Computed values

compound & space group & case & theory & mean atomic volume [Å³ per atom] & measured \\
\hline
Hf$_{3}$Ti$_{5}$N$_{8}$ & P4/mmm & - & SevenNet-l3i5 (machine-learned potential) & 10.5 & - \\
NbWMo$_{2}$S$_{8}$ & P3m1 & +1% biaxial strain in the (0001) plane & PBE+D3(BJ) & 17.9 & - \\
Na$_{3}$RbF$_{4}$ & Cmmm & Imma order with 42% unlike pairs & SevenNet-0 (machine-learned potential) & 15.6 & - \\
SnCSi & Cm & - & PET-MAD-S 1.6 (machine-learned potential) & 17.8 & - \\
zinc-blende germanium carbide & - & +1.2% uniaxial strain along [111] & GFN1-xTB (tight binding) & 12.5 & - \\
Sn6S5Se & Amm2 & at 1 GPa & optB88-vdW & 25.3 & - \\
CdMnSe$_{2}$ & Cm & -0.8% biaxial strain in the (010) plane & DFT-PBEsol & 25.7 & - \\
boron nitride & P-6m2 & +2% biaxial strain in the (0001) plane & rev-vdW-DF2 & 9.3 & unstrained BN (F-43m): volume 5.91 Å³/atom (diffraction) \\